When the (210) surface of CaAg9Al2 (I41/amd) is calculated with r2SCAN, the surface energy σ is 0.90 J m-2.
We ran r2SCAN on Cu₄KP₂ (R3̄m) (without spin polarization) and found that its shear elastic modulus is 31.2 GPa and its Young's modulus is 81.5 GPa.
When C3N3Cl3 (C2/c) is calculated with r2SCAN+D4, the bulk modulus B is 11 GPa.
We ran r2SCAN+rVV10 on Sb₂TeBr (R3̄m) (remark: without spin-orbit coupling) and found that its computed VBM–CBM gap is 0.14 eV.
When NbAgRb₂Se₄ (Fddd) is calculated with derived from G0W0@HSE06, the G₀W₀ quasiparticle gap opening relative to HSE06 is 0.72 eV.
When cubic perovskite SnBaO₃ is calculated with r2SCAN, the formation enthalpy is -2.46 eV per atom.
When the (2-11) surface of Ti2Ta3W (P-1) is calculated with r2SCAN, the surface energy σ is 2.50 J m-2.
Measurements on Co2Ge (hexagonal, P63/mmc) find a band gap of 0 eV (metallic, no gap). We ran r2SCAN on Co₂Ge (P3̄m1) and found that its computed VBM–CBM gap is 0.00 eV.
We ran PBEsol on Co₃Fe₅ (Im3̄m) and found that its site magnetic moment (max.) is 2.68 μ_B, its Js is 2.42 T, its magnitude of the spin polarisation P at the Fermi energy is 23 % and its FM stabilisation energy against the most favourable competing order is 131 meV per magnetic atom.
When Na₆Cu₉P₈O₃₂ (P1̄) is calculated with r2SCAN+U, the bulk modulus B is 69 GPa.
We ran r2SCAN+rVV10 on chalcopyrite InLiTe₂ and found that its shear elastic modulus is 12 GPa and its Young's modulus is 30 GPa.
When La₃TlO₆ (Cmc2₁) is calculated with r2SCAN, the bulk modulus B is 115 GPa.
We ran PBEsol+DMFT at 600 K with a fixed double counting, paramagnetic on Heusler InTiCu₂ and found that its paramagnetic DMFT band gap is 0.0 eV, its DMFT mass enhancement is 1.23, its Sommerfeld coefficient γ per formula unit from DMFT is 5.5 mJ/(mol K²), its largest equal-time local moment ⟨m_z²⟩^(1/2) from dynamical mean-field theory (DMFT) is 1.69 μ_B and its largest long-lived local moment along one axis in paramagnetic DMFT is 0.21 μ_B.
We ran r2SCAN on the (113) surface of MnNi6Al (P4/mmm) and found that its surface energy σ is 2.36 J m-2.
We ran r2SCAN on Ti₂HfC₃ (Immm) and found that its density ρ is 7.83 g/cc, its signed distance to the hull of all other phases (positive above) is 49 meV per atom, its cohesive energy Ec is 7.40 eV per atom and its DOS at the Fermi level is 0.13 per eV per atom.
When Co₂Fe₈Ge (C2/m) is calculated with r2SCAN, the bulk modulus B is 169 GPa.
We ran r2SCAN on the (111) facet of Ni₅TiSc₄ (P4/mmm) (without spin polarization) and found that its workfunction is 3.51 eV.
We ran a learned potential, in random cells that it relaxed and DFT didn't on ZnRh (Pm3̄m) (pair: Rh Zn) and found that its MLIP ordering energy (MLIP-relaxed cells, no DFT relaxation) is 216 meV per atom.
In experiments on SiO2 (amorphous), the mean surface energy is 0.259 J/m² (296 K, heat of solution). When the (100) surface of stishovite (SiO2) (P42/mnm) is calculated with r2SCAN, the surface energy σ is 1.34 J m-2.
When RuSr₃O₆ (P2₁/c) is calculated with r2SCAN (remark: the magnetic order is undecided), the net magnetic moment μ is 0.20 Bohr magnetons per atom.
We ran r2SCAN+rVV10 on Sc₂AsSe (P6₃/mmc) and found that its formation enthalpy is -1.79 eV per atom.
We ran PBEsol+DMFT at 600 K with a fixed double counting, paramagnetic on Dy4NiAl (F-43m) (remark: 4f levels left out; 4f moments left out) and found that its paramagnetic DMFT band gap is 0.0 eV, its DMFT mass enhancement is 1.02, its Sommerfeld coefficient γ per formula unit from DMFT is 13.3 mJ/(mol K²), its largest equal-time local moment ⟨m_z²⟩^(1/2) from dynamical mean-field theory (DMFT) is 1.02 μ_B and its largest long-lived local moment along one axis in paramagnetic DMFT is 0.04 μ_B.
When Co2Sn3S3 (R-3) is calculated with r2SCAN, the shear elastic modulus is 68 GPa and the Young's modulus is 167 GPa.
When Ir₂Ba₄O₉ (P6₃/mmc) (double counting: following, bands: r2scan, kelvin: 600) is calculated with r2SCAN+DMFT at 600 K, paramagnetic, the paramagnetic DMFT band gap is 0.0 eV, the DMFT local moment m_loc on long timescales is 0.70 μ_B and the DMFT instantaneous local magnetic moment is 1.549 μ_B.
In the lab, YS (Fm-3m) shows a volume of 20.65 Å³/atom (diffraction). We ran r2SCAN on rock-salt YS (Fm-3m) and found that its mean atomic volume is 21.1 Å3/atom.
When the (011̄1) facet of MnCa₂F₆ (P3̄m1) is calculated with r2SCAN, the surface energy σ is 0.45 J m-2.
When ZnNbTi₂ (P4/mmm) is calculated with r2SCAN, the bulk modulus B is 110 GPa.
As measured, TiZn2O4 (alloy, Fd-3m) has a bulk modulus of 162 GPa (synchrotron XRD in a diamond-anvil cell). When ordered inverse spinel TiZn₂O₄ is calculated with r2SCAN, Reuss's bound at 300 K, the Reuss bulk modulus KR at room temperature (r2SCAN) is 171.4 GPa.
We ran r2SCAN on TiFe5 (Cmmm) and found that its net magnetic moment μ is 1.74 Bohr magnetons per atom.
When SnNa₂As₂S₆ (P3̄) is calculated with r2SCAN+rVV10, the net magnetic moment μ is 0.00 Bohr magnetons per atom.
When the (100) facet of hollandite-type MnO₂ is calculated with r2SCAN+U, the surface energy σ is 1.02 J m-2.
We ran HSE06 on AgBa₂O₂Cl (R3̄m) and found that its computed minimum direct energy gap is 4.06 eV.